Simulation summary

orthorhombic Fe2AgSbTe4 (Aem2, no. 39), -1.2% (001) biaxial strain; DFT (r2SCAN) (remark: doubtful: it relaxed to a cell whose proportions differ from the given one's by over 8%); largest local magnetic moment (spin contribution): 3.276 μ_B; energy relative to the unstrained structure: 0.698 meV per atom; ⟨σ∥⟩ (tension positive): -0.357 GPa
tetragonal CoCdSe2 (P-4m2, no. 115); DFT (LDA) (remark: not the ground state); largest local magnetic moment (spin contribution): 2.241 μ_B; Hill-averaged shear modulus GH: 13.54 GPa; E_VRH: 34.83 GPa; C11: 62.97 GPa; C12: 19.85 GPa; C13: 18.31 GPa
AmO2 (I41/amd); WC; largest local magnetic moment (spin contribution): 4.956 μ_B
monoclinic TaCrMg2N4 (P2/m, no. 10); TASK; largest local magnetic moment (spin contribution): 2.946 μ_B
calcite-type MnCO3, -1% uniaxial deformation along [0001]; DFT-PBEsol; largest local magnetic moment (spin contribution): 4.448 μ_B; energy relative to the unstrained structure: 0.373 meV per atom; tension-positive uniaxial stress: -0.872 GPa; vs expt.: unstrained MnCO3 (calcite, R-3c): ordered moment 5 μB (for Mn)
monoclinic OsHBr2Cl4 (C2/m, no. 12), -3% (100) biaxial strain; r2SCAN+D3(BJ); largest local magnetic moment (spin contribution): 1.989 μ_B; energy relative to the unstrained structure: 5.764 meV per atom; ⟨σ∥⟩ (tension positive): -1.259 GPa
trigonal MnAcTeO6 (P-31m, no. 162); DFT-PBEsol (remark: not the ground state); largest local magnetic moment (spin contribution): 2.795 μ_B; energy difference ΔE with respect to the P312 ordered configuration: 137.6 meV per atom
orthorhombic NbCr2TiO8 (C222, no. 21); hybrid DFT (HSE06); largest local magnetic moment (spin contribution): 2.538 μ_B
rhombohedral NiPbC2O6 (R-3m, no. 166), at 7.5 GPa; PBEsol+U; largest local magnetic moment (spin contribution): 1.746 μ_B
cubic GaVF3 (Pm-3m, no. 221); DFT (LDA); largest local magnetic moment (spin contribution): 2.098 μ_B
monoclinic V2Zn2O7 (C2/c, no. 15); DFT (r2SCAN); largest local magnetic moment (spin contribution): 0.000 μ_B
rhombohedral IrCsF6 (R-3m, no. 166); MN15-L; largest local magnetic moment (spin contribution): 1.486 μ_B
cubic Sn2Gd2O7 (Fd-3m, no. 227); hybrid DFT (HSE06); largest local magnetic moment (spin contribution): 6.844 μ_B; vs expt.: ordered moment 6 μB (pyrochlore, for Gd, 0.1 K, powder neutron diffraction)
trigonal PdCr2Te6 (P-31m, no. 162); hybrid DFT (HSE06); largest local magnetic moment (spin contribution): 3.159 μ_B
monoclinic TaFeLaBaO6 (Cm, no. 8); TPSS; largest local magnetic moment (spin contribution): 0.068 μ_B
ZrV2O6 (Cm), spins parallel; DFT-PBEsol; largest local magnetic moment (spin contribution): 1.117 μ_B
orthorhombic Mn2SeTe (Pmmn, no. 59), +3% biaxial strain parallel to (001), zero out-of-plane strain; hybrid DFT (HSE06) (remark: not the ground state); largest local magnetic moment (spin contribution): 4.585 μ_B
orthorhombic Cr2Se2ClI (Pmm2, no. 25), +2% (001) biaxial strain; DFT (r2SCAN); largest local magnetic moment (spin contribution): 3.182 μ_B
rhombohedral SmRbO2 (R-3m, no. 166), -1.5% uniaxial deformation along [0001]; hybrid DFT (HSE06); largest local magnetic moment (spin contribution): 5.003 μ_B
MnC2N2S2 (C2/m), spins up-up-down; PBEsol+SOC; largest local magnetic moment (spin contribution): 4.236 μ_B; largest absolute orbital contribution to an atom's magnetic moment: 0.001 μ_B; ΔE vs. the calculation with initially parallel spins: -77.05 meV per Mn atom; vs expt.: MnC2N2S2 (C2/m): ordered moment 4.02 μB (for Mn, at 1.5 K, by neutron diffraction, on a powder)
molysite (FeCl3); HISS (remark: not the ground state); largest local magnetic moment (spin contribution): 4.228 μ_B; vs expt.: ordered moment 4.3 μB (for Fe, 4.2 K)
RuAuF6 (P-31c); r2SCAN+D3(BJ); largest local magnetic moment (spin contribution): 1.708 μ_B
HfTa2VO8 (C222), at 12 GPa; hybrid DFT (HSE06); largest local magnetic moment (spin contribution): 2.439 μ_B
rhombohedral VCrF6 (R-3, no. 148); DFT (LDA); largest local magnetic moment (spin contribution): 2.765 μ_B